Simulation summary

| Crystal | Space group | System | Functional | Result | expt. |
|---|---|---|---|---|---|
| Au2Ni2Sn3 | Amm2 | - | DFT-PBEsol | average volume per atom 18.6 Å³ per atom | - |
| AgCrTa2 | P4/mmm | - | DFT-r2SCAN | E_f 0.28 eV per atom | - |
| Al2FeIr2MnNb2 | P-4m2 | biaxially strained by +1.5% in the (001) plane | PBEsol+SOC | computed electronic band gap 0.00 eV | - |
| BaMn2As2 | I4/mmm | - | SCAN | max. atomic spin moment m_s 3.673 μB | ordered moment = 3.88 μB (tetragonal ThCr2Si2-type, for Mn, 10 K, neutron powder diffraction) |